Simulation summary

monoclinic Sc6SnGe2S3 (C2/m, no. 12) was studied in r2SCAN, where its reflectivity for light of wavelength 450 nm equals 38 %, its reflectivity for light of wavelength 550 nm equals 45 %, its reflectivity for light of wavelength 633 nm equals 45 % and its reflectivity for light of wavelength 650 nm equals 45 %.
Within r2SCAN, AgBiCuF6 (C2/c) is found to have a magnitude of the Cu spin magnetic moment with spin-orbit coupling of 0.75 μ_B.
Within HSE06, tetragonal Ca2IClF2 (P4mm, no. 99) is found to have a calculated smallest direct gap of 5.37 eV, a calculated E_gap with SO coupling of 5.02 eV and a calculated minimum direct band gap with spin-orbit coupling of 5.02 eV.
orthorhombic Zr2Ni3In5 (Cmc21, no. 36) was studied in r2SCAN, where its occupation n_4d per Zr atom equals 3.1, its centre of gravity of the occupied Zr 4d states with respect to the Fermi energy equals -2.02 eV, its occupation n_3d per Ni atom equals 8.9, its centre of gravity of the occupied Ni 3d states with respect to the Fermi energy equals -1.87 eV, its occupation n_5s per In atom equals 1.1 and its centre of gravity of the occupied In 5s states with respect to the Fermi energy equals -6.12 eV.
MnO2 (R-3m) was studied in HSE06, where its calculated smallest direct gap equals 3.64 eV. In the lab, MnO2 (P42/mnm) shows a band gap of 0.26 eV (powder).
Within r²SCAN+rVV10, orthorhombic K2CuCl3 (Pnma, no. 62) is found to have a shear modulus of 13.1 GPa, a modulus of elasticity in tension of 33.5 GPa, a Poisson's ratio σ of 0.28, a density of 2.75 g/cm^3, a bulk modulus (K) of 25.3 GPa and a universal elastic anisotropy index of 0.18.
Within r²SCAN shifted to the HSE06 gap, orthorhombic NpO(PO4) (Pnma, no. 62) is found to have an index of refraction for a-polarized light (589 nm) of 2.06, a refractive index for 589 nm light polarised parallel to the b-axis of 1.86 and a refractive index for 589 nm light polarised parallel to the c-axis of 1.84.
Within r2SCAN, trigonal Ce2PoO6 (P-3m1, no. 164) is found to have a conduction-band effective mass of 15.00 mₑ.